Computed values

According to SevenNet-l3i5 (machine-learned potential), rhombohedral Bi in R-3m has a volume of 36.9 Å³ per atom. In the lab, it shows a volume of 35.07 Å³/atom (78 K, diffraction). According to DFT (PBEsol), FeP in P63/mmc has a volume of 11.5 Å³ per atom. In the lab, FeP (Pna21) shows a volume of 11.65 Å³/atom (diffraction).